Relaxed structures from a DFT study of interstitial W in MoO3 (Pnma)

They can include metastable forms and reference structures, such as a clean host or a free molecule. Learned potentials proposed many of the starting structures, and made any amorphous part.

A periodic cell (Mo64O192W, charge +4), relaxed in r2SCAN+rVV10 with forces of up to 0.12 eV/Å left:
257
Lattice="0 0 -15.6142 13.7642 0 -7.8071 0 -14.7136 -7.8071" pbc="T T T"
Mo 12.252 -11.955 -27.579
O 8.119 -13.805 -27.405
O 10.604 -11.954 -27.39
O 12.929 -13.819 -27.297
O 12.93 -10.092 -27.298
Mo 8.339 -13.798 -25.684
Mo 8.339 -10.113 -25.684
O 9.998 -13.808 -25.51
O 9.998 -10.103 -25.51
O 12.557 -8.298 -25.452
O 5.977 -13.799 -25.376
O 7.812 -11.955 -25.388
O 12.572 -11.955 -25.449
Mo 12.327 -11.955 -23.698
Mo 12.325 -8.27 -23.707
Mo 12.302 -4.593 -23.702
O 10.674 -11.954 -23.553
O 10.673 -8.276 -23.552
O 10.648 -4.602 -23.553
Mo 1.535 -13.941 -23.541
O 8.133 -13.769 -23.476
O 8.132 -10.141 -23.476
O 8.122 -6.414 -23.489
O 3.182 -14.098 -23.419
O 12.877 -13.785 -23.422
O 5.747 -11.956 -23.375
O 12.879 -10.125 -23.421
O 12.849 -6.45 -23.41
O 12.822 -2.755 -23.38
Mo 8.382 -13.854 -21.762
Mo 8.383 -10.055 -21.761
Mo 8.359 -6.397 -21.768
Mo 8.341 -2.743 -21.782
O 3.8 -11.958 -21.696
O 10.037 -13.802 -21.616
O 10.038 -10.105 -21.616
O 10.015 -6.417 -21.611
O 9.998 -2.753 -21.616
O 5.968 -13.787 -21.496
O 1.215 -13.605 -21.474
O 12.556 -11.955 -21.53
O 1.214 -10.31 -21.474
O 5.964 -10.124 -21.495
O 7.83 -8.264 -21.488
O 12.557 -8.302 -21.528
O 5.952 -6.42 -21.469
O 7.806 -4.582 -21.457
O 12.532 -4.631 -21.516
O 12.526 -0.895 -21.487
O 7.722 -11.954 -21.443
Mo 5.708 -11.955 -21.261
W 2.068 -11.957 -21.183
O 3.771 -8.287 -21.235
Mo 5.437 -8.224 -21.177
Mo 12.3 -11.955 -19.801
Mo 12.324 -8.304 -19.801
Mo 12.294 -4.652 -19.793
Mo 12.249 -1.005 -19.772
O 2.79 -13.285 -19.652
O 10.644 -11.955 -19.665
O 2.791 -10.629 -19.653
O 8.117 -13.79 -19.623
O 0.729 -11.957 -19.611
O 5.515 -11.956 -19.568
O 8.117 -10.12 -19.623
O 10.669 -8.296 -19.643
O 8.116 -6.45 -19.602
O 10.64 -4.63 -19.637
O 8.117 -2.74 -19.597
O 10.598 -0.96 -19.648
O 12.87 -13.775 -19.501
O 12.872 -10.136 -19.501
O 5.742 -8.293 -19.47
O 1.026 -8.249 -19.516
O 12.841 -6.467 -19.474
O 12.827 -2.777 -19.496
O 5.658 -4.577 -19.441
O 3.147 -6.312 -19.35
Mo 1.209 -13.913 -19.155
Mo 1.21 -10 -19.155
Mo 1.492 -6.313 -19.204
Mo 8.334 -13.799 -17.885
Mo 8.334 -10.112 -17.885
Mo 8.336 -6.444 -17.874
Mo 8.335 -2.765 -17.872
O 9.989 -13.803 -17.717
O 9.989 -10.108 -17.717
O 9.991 -6.466 -17.7
O 9.992 -2.764 -17.696
O 5.992 -13.768 -17.604
O 7.787 -11.955 -17.609
O 12.525 -11.955 -17.62
O 5.992 -10.141 -17.604
O 3.784 -8.372 -17.555
O 7.784 -8.289 -17.565
O 12.555 -8.314 -17.59
O 5.946 -6.453 -17.579
O 7.807 -4.612 -17.577
O 12.538 -4.605 -17.619
O 6.007 -2.767 -17.554
O 12.555 -0.9 -17.645
O 1.256 -13.808 -17.453
O 1.255 -10.105 -17.453
O 1.235 -6.435 -17.489
O 3.819 -0.981 -17.49
O 7.805 -0.919 -17.542
O 3.803 -11.954 -17.422
O 3.79 -4.572 -17.393
O 1.247 -2.764 -17.412
Mo 5.436 -8.294 -17.291
Mo 5.447 -4.607 -17.251
Mo 5.47 -0.938 -17.263
Mo 5.461 -11.955 -17.231
Mo 12.228 -11.955 -15.904
Mo 12.318 -8.293 -15.87
Mo 12.301 -4.603 -15.894
Mo 12.323 -0.926 -15.899
O 10.574 -11.956 -15.785
O 8.129 -13.769 -15.706
O 8.128 -10.141 -15.706
O 10.664 -8.32 -15.72
O 8.112 -6.444 -15.699
O 10.648 -4.597 -15.744
O 8.123 -2.782 -15.682
O 10.67 -0.92 -15.745
O 12.905 -13.732 -15.593
O 12.906 -10.179 -15.593
O 0.911 -8.287 -15.589
O 5.595 -8.308 -15.565
O 12.823 -6.442 -15.572
O 0.916 -4.63 -15.575
O 12.846 -2.747 -15.603
O 3.128 -13.793 -15.471
O 0.946 -11.955 -15.502
O 5.674 -11.955 -15.519
O 3.127 -10.114 -15.473
O 3.112 -6.488 -15.468
O 5.682 -4.61 -15.529
O 0.89 -0.963 -15.513
O 5.638 -0.92 -15.524
O 3.111 -2.772 -15.409
Mo 1.478 -13.794 -15.323
Mo 1.478 -10.116 -15.321
Mo 1.46 -6.47 -15.267
Mo 1.458 -2.832 -15.268
Mo 8.339 -13.786 -13.978
Mo 8.339 -10.124 -13.978
Mo 8.341 -6.453 -13.975
Mo 8.359 -2.8 -13.961
O 9.996 -13.774 -13.788
O 9.996 -10.136 -13.789
O 9.998 -6.445 -13.808
O 10.015 -2.781 -13.803
O 5.985 -13.784 -13.665
O 7.796 -11.955 -13.651
O 12.45 -11.956 -13.69
O 5.985 -10.126 -13.664
O 7.801 -8.289 -13.685
O 12.528 -8.303 -13.68
O 5.978 -6.459 -13.681
O 12.532 -4.568 -13.709
O 5.952 -2.776 -13.661
O 7.83 -0.932 -13.682
O 12.555 -0.893 -13.721
O 7.805 -4.614 -13.65
O 1.281 -13.816 -13.54
O 3.796 -11.955 -13.539
O 1.281 -10.095 -13.539
O 3.786 -8.301 -13.486
O 1.253 -6.477 -13.541
O 3.777 -4.653 -13.525
O 1.214 -2.805 -13.533
Mo 5.453 -11.955 -13.35
Mo 5.448 -8.29 -13.352
Mo 5.434 -4.639 -13.357
Mo 5.438 -0.972 -13.37
O 3.772 -0.906 -13.431
Mo 12.249 -8.193 -11.965
Mo 12.296 -4.546 -11.986
Mo 12.323 -0.893 -11.994
O 8.119 -10.104 -11.791
O 10.599 -8.237 -11.841
O 8.116 -6.456 -11.789
O 10.642 -4.568 -11.829
O 8.116 -2.746 -11.795
O 10.668 -0.901 -11.836
O 0.988 -11.955 -11.653
O 12.831 -6.422 -11.688
O 0.899 -4.643 -11.675
O 12.84 -2.73 -11.669
O 1.015 -0.952 -11.707
O 5.74 -0.903 -11.663
Mo 1.527 -13.769 -11.635
O 3.176 -13.756 -11.569
O 5.656 -11.956 -11.618
O 3.177 -10.156 -11.57
Mo 1.527 -10.142 -11.631
O 0.926 -8.28 -11.61
O 5.702 -8.277 -11.636
O 5.658 -4.619 -11.634
O 3.118 -6.454 -11.527
O 3.145 -2.881 -11.544
Mo 1.49 -2.883 -11.397
Mo 1.466 -6.489 -11.341
Mo 8.334 -6.432 -10.065
Mo 8.336 -2.753 -10.067
O 9.991 -6.435 -9.889
O 9.991 -2.731 -9.892
O 5.976 -10.111 -9.762
O 7.807 -4.585 -9.77
O 12.539 -4.593 -9.813
O 5.945 -2.743 -9.772
O 7.783 -0.908 -9.758
O 12.553 -0.883 -9.783
O 1.235 -13.767 -9.667
O 1.238 -10.143 -9.665
O 7.804 -8.278 -9.734
O 3.818 -8.219 -9.679
O 6.005 -6.43 -9.746
O 1.234 -2.768 -9.68
O 3.784 -0.821 -9.748
O 3.789 -11.956 -9.559
O 1.247 -6.429 -9.6
O 3.789 -4.622 -9.585
Mo 5.456 -11.955 -9.489
Mo 5.469 -8.259 -9.455
Mo 5.435 -0.901 -9.484
Mo 5.447 -4.589 -9.444
Mo 12.316 -0.904 -8.063
Mo 1.536 -9.969 -7.923
O 8.112 -2.752 -7.892
O 10.662 -0.877 -7.912
O 3.183 -9.815 -7.799
O 0.913 -4.565 -7.758
O 0.908 -0.909 -7.781
O 5.596 -0.888 -7.758
O 5.638 -8.277 -7.716
O 0.893 -8.233 -7.706
O 5.682 -4.586 -7.722
O 3.114 -2.704 -7.66
O 3.112 -6.423 -7.599
O 1.493 -11.957 -7.542
Mo 1.458 -6.363 -7.459
Mo 1.462 -2.725 -7.464
O 5.977 -2.737 -5.875
O 7.802 -0.907 -5.877
O 1.216 -6.396 -5.722
O 3.778 -4.542 -5.718
O 1.254 -2.719 -5.736
O 3.787 -0.894 -5.679
Mo 5.434 -4.558 -5.55
Mo 5.448 -0.906 -5.545
O 0.9 -4.553 -3.867
O 0.924 -0.915 -3.805
O 5.704 -0.92 -3.83
O 3.118 -2.742 -3.724
Mo 1.467 -2.705 -3.539

A periodic cell (Mo32O96W, charge +4), relaxed in r2SCAN+rVV10 with forces of up to 0.49 eV/Å left:
129
Lattice="0 7.3568 -7.8071 0 -7.3568 -7.8071 -13.7642 0 0" pbc="T T T"
Mo -5.354 0.913 -13.908
O -1.267 -0.933 -13.758
O -12.493 0.913 -13.708
O -3.702 0.919 -13.75
O -5.998 -0.952 -13.604
O -9.65 -0.445 -13.556
O -7.581 0.91 -13.568
Mo -8.012 -1.039 -13.162
Mo -1.475 -0.933 -12.019
Mo -1.474 2.76 -12.019
O -3.13 -0.935 -11.837
O -3.129 2.763 -11.836
O -5.655 -2.753 -11.744
O -0.928 -2.763 -11.695
O -10.695 -2.649 -11.684
O -12.902 -0.904 -11.728
O -5.64 0.912 -11.736
O -0.931 0.914 -11.75
O -12.901 2.731 -11.727
O -8.025 -1.079 -11.464
O -10.724 0.913 -11.521
O -8.033 2.897 -11.467
Mo -12.344 -2.743 -11.425
Mo -12.383 0.913 -11.346
Mo -5.391 -2.768 -10.006
Mo -5.401 0.911 -9.995
Mo -5.39 4.59 -10.006
Mo -8.315 -4.57 -9.921
O -3.74 -2.763 -9.882
O -3.751 0.911 -9.856
O -3.74 4.588 -9.878
O -1.287 -4.619 -9.8
O -9.969 -4.537 -9.821
O -1.246 -0.901 -9.835
O -1.247 2.725 -9.836
O -5.942 -4.616 -9.729
O -12.503 -2.754 -9.691
O -5.946 -0.934 -9.692
O -7.798 0.911 -9.673
O -5.946 2.755 -9.691
O -12.504 4.586 -9.692
O -9.96 -0.953 -9.569
O -12.596 0.913 -9.635
O -9.962 2.778 -9.565
O -7.763 -2.79 -9.524
O -7.762 4.611 -9.53
Mo -8.315 -0.93 -9.393
Mo -8.316 2.754 -9.395
Mo -1.557 -4.533 -8.092
Mo -1.488 -0.899 -8.114
Mo -1.49 2.724 -8.116
Mo -1.556 6.359 -8.092
O -10.77 -6.454 -7.953
O -3.144 -0.906 -7.957
O -3.146 2.726 -7.958
O -3.212 -4.559 -7.938
O -3.211 6.389 -7.934
O -5.598 -6.445 -7.812
O -0.932 -6.442 -7.778
O -8.23 -5.013 -7.837
O -12.886 -4.612 -7.845
O -5.574 -2.778 -7.803
O -0.959 -2.753 -7.822
O -12.836 -0.927 -7.803
O -5.659 0.911 -7.817
O -0.923 0.913 -7.783
O -12.839 2.755 -7.806
O -5.576 4.602 -7.804
O -0.964 4.577 -7.822
O -12.898 6.437 -7.843
O -8.228 6.829 -7.835
O -10.661 0.918 -7.666
Mo -12.718 -6.442 -7.591
O -10.664 -2.848 -7.608
O -8.104 -0.848 -7.618
O -8.1 2.674 -7.62
O -10.668 4.682 -7.603
Mo -12.327 -2.74 -7.514
Mo -12.319 0.915 -7.491
Mo -12.332 4.569 -7.512
W -9.143 -6.449 -7.217
Mo -5.31 -2.69 -6.089
Mo -5.346 0.911 -6.102
Mo -5.313 4.513 -6.09
O -1.266 -4.598 -5.951
O -3.694 0.911 -6.013
O -3.664 4.536 -5.95
O -7.901 -2.801 -5.889
O -3.661 -2.716 -5.949
O -1.245 -0.935 -5.938
O -1.247 2.76 -5.937
O -7.883 4.624 -5.892
O -9.653 -5.097 -5.751
O -6.006 -4.579 -5.801
O -12.618 -2.791 -5.808
O -5.921 -0.926 -5.813
O -12.55 0.917 -5.769
O -5.923 2.747 -5.815
O -12.623 4.616 -5.806
O -10.098 -0.886 -5.7
Mo -8.452 -0.881 -5.737
O -7.897 0.912 -5.665
O -10.09 2.721 -5.702
Mo -8.443 2.708 -5.739
Mo -8.017 -4.495 -5.358
Mo -1.46 -0.922 -4.215
Mo -1.46 2.749 -4.214
O -3.116 -0.909 -4.033
O -5.58 0.912 -3.968
O -3.116 2.732 -4.031
O -10.693 -2.875 -3.874
O -5.652 -2.783 -3.937
O -0.927 -2.766 -3.888
O -8.05 -1.097 -3.895
O -12.851 -0.94 -3.915
O -0.917 0.913 -3.909
O -12.85 2.766 -3.912
O -8.048 2.922 -3.894
O -10.688 0.911 -3.744
Mo -12.344 -2.786 -3.617
Mo -12.35 0.912 -3.63
O -7.819 0.912 -2.168
Mo -5.375 0.912 -2.238
Mo -8.312 -0.964 -2.115
O -9.967 -0.997 -2.012
O -1.29 -0.912 -1.994
O -3.728 0.91 -2.046
O -5.944 -0.918 -1.925
O -12.63 0.912 -1.897

A periodic cell (Mo64O192W, charge +4), relaxed in r2SCAN+rVV10 with forces of up to 0.10 eV/Å left:
257
Lattice="0 0 -15.6142 13.7642 0 -7.8071 0 -14.7136 -7.8071" pbc="T T T"
Mo 12.306 -11.949 -27.646
O 10.652 -11.956 -27.47
O 8.156 -13.795 -27.406
O 12.853 -13.793 -27.373
O 12.86 -10.127 -27.339
Mo 8.367 -13.795 -25.682
O 5.91 -13.795 -25.586
Mo 8.354 -10.12 -25.645
O 10.017 -13.795 -25.501
O 12.518 -11.974 -25.471
O 10.01 -10.132 -25.504
O 12.546 -8.287 -25.464
O 7.787 -11.979 -25.348
Mo 12.307 -11.961 -23.743
Mo 12.317 -8.296 -23.74
Mo 12.291 -4.651 -23.725
O 3.014 -13.797 -23.595
O 10.651 -11.959 -23.552
O 10.66 -8.28 -23.572
O 10.635 -4.636 -23.574
O 8.112 -6.41 -23.476
O 8.158 -13.795 -23.448
O 12.844 -13.794 -23.418
O 5.569 -12.347 -23.441
O 8.174 -10.132 -23.436
O 12.853 -10.129 -23.442
O 12.859 -6.458 -23.416
O 12.811 -2.782 -23.435
Mo 1.061 -13.793 -23.21
W 4.634 -13.796 -22.868
Mo 8.365 -6.378 -21.755
Mo 8.345 -2.734 -21.765
Mo 8.389 -13.795 -21.736
Mo 8.44 -10.014 -21.725
O 10.04 -13.793 -21.57
O 12.523 -11.947 -21.553
O 10.091 -10.056 -21.588
O 12.54 -8.291 -21.552
O 10.02 -6.399 -21.61
O 12.542 -4.597 -21.562
O 9.998 -2.751 -21.584
O 12.511 -0.913 -21.582
O 1.301 -13.794 -21.52
O 7.731 -11.923 -21.455
O 5.854 -10.104 -21.527
O 7.837 -8.255 -21.453
O 6.171 -13.797 -21.396
O 4.095 -12.444 -21.422
O 1.161 -10.135 -21.429
O 5.98 -6.383 -21.392
O 7.818 -4.571 -21.44
O 3.733 -8.158 -21.308
Mo 5.391 -8.148 -21.181
Mo 5.734 -11.816 -21.042
Mo 12.303 -11.95 -19.833
Mo 12.322 -8.269 -19.828
Mo 12.322 -4.598 -19.833
Mo 12.306 -0.925 -19.839
O 10.643 -11.941 -19.659
O 10.665 -8.249 -19.653
O 10.667 -4.593 -19.661
O 10.652 -0.918 -19.663
O 8.14 -13.794 -19.586
O 0.883 -11.979 -19.557
O 8.093 -10.135 -19.608
O 8.124 -6.42 -19.586
O 8.104 -2.738 -19.557
O 12.825 -13.794 -19.526
O 3.101 -10.216 -19.495
O 12.84 -10.117 -19.499
O 0.948 -8.29 -19.535
O 5.667 -8.326 -19.475
O 12.864 -6.427 -19.53
O 12.861 -2.747 -19.532
O 5.722 -11.835 -19.352
O 3.108 -6.398 -19.354
O 5.655 -4.508 -19.381
O 3.061 -13.792 -19.344
Mo 1.402 -13.793 -19.173
Mo 1.449 -10.133 -19.244
Mo 1.45 -6.441 -19.208
Mo 8.336 -10.101 -17.859
Mo 8.346 -6.426 -17.86
Mo 8.362 -13.794 -17.836
Mo 8.355 -2.758 -17.839
O 10.014 -13.792 -17.668
O 9.989 -10.085 -17.719
O 9.999 -6.43 -17.697
O 12.547 -4.588 -17.658
O 10.011 -2.747 -17.698
Mo 5.448 -0.96 -17.745
O 12.518 -0.9 -17.664
O 7.81 -11.959 -17.564
O 12.491 -11.966 -17.615
O 7.8 -8.279 -17.572
O 12.537 -8.252 -17.637
O 5.969 -6.436 -17.59
O 3.794 -0.977 -17.599
O 1.185 -13.793 -17.462
O 5.969 -13.794 -17.543
O 1.281 -10.148 -17.519
O 5.996 -10.117 -17.473
O 3.79 -8.31 -17.46
O 1.216 -6.449 -17.485
O 7.825 -4.591 -17.523
O 1.229 -2.746 -17.473
O 7.789 -0.898 -17.542
O 3.799 -11.95 -17.418
O 3.79 -4.573 -17.373
O 6.002 -2.754 -17.395
Mo 5.448 -11.953 -17.254
Mo 5.44 -8.27 -17.239
Mo 5.445 -4.611 -17.23
Mo 12.228 -11.866 -15.904
Mo 12.293 -8.223 -15.918
Mo 12.318 -4.578 -15.934
Mo 12.307 -0.913 -15.936
O 10.572 -11.89 -15.768
O 10.637 -8.239 -15.767
O 10.66 -4.597 -15.766
O 8.087 -13.794 -15.684
O 8.136 -10.124 -15.687
O 8.112 -6.467 -15.669
O 10.65 -0.917 -15.746
O 12.86 -13.793 -15.6
O 0.899 -11.963 -15.616
O 12.813 -10.093 -15.628
O 0.912 -8.299 -15.634
O 12.86 -6.416 -15.608
O 0.952 -4.612 -15.616
O 8.176 -2.746 -15.63
O 12.853 -2.745 -15.636
O 0.887 -0.916 -15.64
O 5.569 -0.529 -15.637
O 3.085 -13.793 -15.483
O 5.661 -12.014 -15.493
O 3.105 -10.133 -15.462
O 5.622 -8.227 -15.517
O 3.118 -6.498 -15.484
O 5.678 -4.674 -15.485
O 3.114 -2.69 -15.416
Mo 1.427 -13.793 -15.3
Mo 1.445 -10.129 -15.306
Mo 1.462 -6.478 -15.313
Mo 1.451 -2.804 -15.332
Mo 8.368 -13.794 -13.956
Mo 8.344 -10.14 -13.957
Mo 8.366 -6.498 -13.948
Mo 8.441 -2.862 -13.919
O 10.026 -13.793 -13.845
O 12.511 -11.961 -13.775
O 9.997 -10.122 -13.776
O 12.542 -8.278 -13.754
O 10.021 -6.478 -13.804
O 10.092 -2.819 -13.782
O 7.807 -11.973 -13.659
O 5.981 -10.103 -13.7
O 12.54 -4.583 -13.746
O 5.863 -2.776 -13.72
O 12.523 -0.928 -13.746
O 1.205 -13.793 -13.571
Mo 5.362 -11.967 -13.577
O 1.208 -10.119 -13.586
O 7.817 -8.304 -13.631
O 1.24 -6.459 -13.589
O 5.982 -6.492 -13.588
O 7.84 -4.622 -13.645
O 1.161 -2.737 -13.622
O 7.733 -0.954 -13.649
O 4.097 -0.438 -13.615
O 5.877 -13.794 -13.528
O 3.71 -11.969 -13.546
O 3.774 -8.323 -13.479
O 3.736 -4.717 -13.504
Mo 5.393 -4.727 -13.373
Mo 5.427 -8.347 -13.308
Mo 5.736 -1.062 -13.235
Mo 12.321 -8.276 -12.025
Mo 12.321 -4.605 -12.022
Mo 12.303 -0.924 -12.026
O 10.667 -8.281 -11.853
O 10.643 -0.933 -11.853
O 8.125 -6.457 -11.777
O 10.664 -4.627 -11.847
O 8.094 -2.741 -11.801
O 0.886 -11.952 -11.712
O 5.687 -11.803 -11.706
O 8.102 -10.138 -11.749
O 0.897 -8.276 -11.697
O 12.863 -6.447 -11.722
O 0.949 -4.582 -11.728
O 5.666 -4.556 -11.666
O 12.838 -2.758 -11.693
O 3.1 -2.654 -11.689
O 0.882 -0.893 -11.75
O 3.07 -13.795 -11.569
O 3.076 -10.104 -11.591
O 5.656 -8.365 -11.57
O 3.109 -6.474 -11.547
O 5.722 -1.044 -11.545
Mo 1.408 -13.794 -11.444
Mo 1.423 -10.108 -11.403
Mo 1.451 -6.432 -11.401
Mo 1.449 -2.74 -11.437
Mo 8.346 -6.451 -10.051
Mo 8.338 -2.775 -10.052
Mo 5.447 -11.917 -9.934
O 10 -6.447 -9.888
O 9.991 -2.791 -9.912
O 3.792 -11.9 -9.79
O 5.973 -6.44 -9.771
O 7.803 -4.597 -9.766
O 12.535 -4.622 -9.831
O 7.811 -0.917 -9.758
O 12.492 -0.908 -9.809
O 1.138 -13.794 -9.709
O 1.229 -10.128 -9.665
O 7.824 -8.287 -9.715
O 1.218 -6.423 -9.678
O 3.79 -4.562 -9.65
O 5.999 -2.758 -9.664
O 1.281 -2.725 -9.712
O 6 -10.121 -9.587
O 3.791 -8.299 -9.563
O 3.798 -0.919 -9.611
Mo 5.446 -8.264 -9.419
Mo 5.44 -4.604 -9.433
Mo 5.447 -0.922 -9.45
Mo 12.229 -1.008 -8.098
O 10.573 -0.981 -7.963
O 8.138 -2.75 -7.881
O 0.891 -11.958 -7.833
O 0.953 -8.261 -7.809
O 0.913 -4.574 -7.826
O 0.899 -0.91 -7.809
O 5.675 -8.208 -7.672
O 3.119 -6.376 -7.675
O 5.623 -4.646 -7.709
O 3.105 -2.74 -7.655
O 5.661 -0.863 -7.687
O 3.116 -10.182 -7.607
Mo 1.453 -10.068 -7.524
Mo 1.464 -6.394 -7.505
Mo 1.445 -2.743 -7.499
O 5.982 -2.77 -5.892
O 7.807 -0.902 -5.853
O 1.24 -6.414 -5.782
O 1.208 -2.754 -5.779
Mo 5.362 -0.907 -5.774
O 3.772 -4.549 -5.674
O 3.711 -0.906 -5.739
Mo 5.425 -4.526 -5.506
O 0.895 -4.597 -3.89
O 5.689 -1.073 -3.901
O 0.885 -0.922 -3.905
O 3.075 -2.771 -3.785
Mo 1.422 -2.765 -3.597

A periodic cell (Mo32O96W, charge +4), relaxed in r2SCAN+rVV10 with forces of up to 0.39 eV/Å left:
129
Lattice="0 7.3568 -7.8071 0 -7.3568 -7.8071 -13.7642 0 0" pbc="T T T"
Mo -5.433 0.942 -13.963
O -3.776 0.851 -13.773
O -7.803 0.943 -13.655
O -1.46 -1.121 -13.579
O -10 -0.915 -13.558
O -6.02 -0.906 -13.645
O -12.395 0.975 -13.579
Mo -8.34 -0.874 -13.371
Mo -1.519 2.709 -11.85
O -5.623 -2.741 -11.776
O -5.612 0.942 -11.775
O -0.912 0.89 -11.787
O -3.163 2.739 -11.831
O -12.792 -0.915 -11.73
O -8.118 -0.917 -11.653
O -12.8 2.74 -11.694
O -10.622 -2.777 -11.588
O -0.913 -2.789 -11.585
O -3.137 -0.862 -11.563
Mo -1.486 -0.889 -11.555
Mo -12.231 0.916 -11.568
O -10.584 0.904 -11.57
O -8.062 2.796 -11.644
Mo -12.267 -2.777 -11.426
Mo -5.469 4.611 -10.12
Mo -5.404 -2.747 -10.041
Mo -5.436 0.953 -10.049
O -3.747 -2.784 -9.866
O -1.242 2.749 -9.876
O -3.812 4.568 -9.907
O -1.293 -4.873 -9.78
O -5.91 -4.602 -9.752
O -7.746 -2.752 -9.766
O -5.918 -0.897 -9.753
O -1.134 -0.866 -9.76
O -7.777 0.93 -9.772
O -3.784 1.059 -9.792
O -6.001 2.791 -9.75
O -9.943 -4.604 -9.669
O -12.509 -2.741 -9.695
O -12.542 0.914 -9.737
O -9.96 2.775 -9.68
O -12.531 4.645 -9.724
O -7.764 4.629 -9.743
O -9.959 -0.943 -9.621
Mo -8.288 -4.59 -9.463
Mo -8.297 -0.919 -9.459
Mo -8.305 2.774 -9.464
Mo -1.244 2.755 -8.113
O -3.182 -0.92 -7.952
O -3.048 6.427 -8.02
O -5.613 -6.449 -7.882
O -12.817 -4.639 -7.861
O -5.653 -2.742 -7.899
O -0.966 -2.749 -7.868
Mo -1.537 -0.902 -7.914
Mo -12.223 0.898 -7.885
O -5.69 0.962 -7.862
O -0.967 0.959 -7.868
O -12.902 2.749 -7.861
O -0.986 -6.482 -7.82
O -3.2 -4.516 -7.821
O -12.749 -0.897 -7.791
O -10.58 0.954 -7.83
O -2.853 3.362 -7.755
O -5.623 4.614 -7.812
O -0.755 4.649 -7.842
O -12.502 6.511 -7.776
O -10.462 -6.274 -7.678
O -8.096 -4.59 -7.735
Mo -1.557 -4.497 -7.701
O -10.594 -2.816 -7.668
O -8.071 -0.899 -7.738
O -8.116 2.774 -7.73
O -10.618 4.454 -7.681
O -8.082 6.463 -7.73
Mo -12.242 -2.794 -7.554
Mo -12.098 -6.396 -7.503
Mo -12.255 4.66 -7.52
Mo -2.338 5.325 -7.005
Mo -5.424 -2.75 -6.18
Mo -5.412 0.916 -6.158
Mo -5.625 4.618 -6.106
O -3.764 -2.766 -6.013
O -1.207 -0.883 -6.01
O -3.745 0.978 -6.05
O -5.942 -4.591 -5.875
O -1.24 -4.631 -5.923
O -7.77 -2.738 -5.88
O -5.926 -0.9 -5.861
O -7.771 0.935 -5.853
O -12.449 0.983 -5.915
O -1.141 2.796 -5.892
O -7.731 4.61 -5.873
O -3.796 4.8 -5.895
O -12.536 -2.798 -5.837
O -9.977 -0.895 -5.758
O -5.935 2.8 -5.834
O -12.525 4.573 -5.795
O -9.984 -4.558 -5.675
O -10 2.735 -5.702
Mo -8.321 -4.562 -5.552
Mo -8.319 -0.914 -5.567
Mo -8.34 2.74 -5.565
Mo -1.577 -1.055 -4.254
O -3.225 -1.035 -4.188
Mo -12.233 0.903 -4.151
Mo -1.473 2.841 -4.176
O -0.964 -2.796 -4.069
O -3.129 2.869 -4.096
O -5.661 -2.751 -4.026
O -12.828 -0.905 -4.005
O -5.584 0.942 -3.975
O -12.826 2.702 -3.856
O -8.076 2.783 -3.854
O -10.63 -2.717 -3.785
O -8.106 -0.913 -3.843
O -10.615 0.897 -3.847
O -1 0.89 -3.846
Mo -12.277 -2.747 -3.641
Mo -5.363 0.93 -2.255
O -1.276 -0.975 -2.23
O -3.681 0.904 -2.093
O -5.925 -0.902 -1.96
O -7.736 0.933 -1.975
O -12.748 0.78 -1.948
O -9.97 -0.866 -1.804
W -0.769 0.676 -1.794
Mo -8.31 -0.885 -1.65
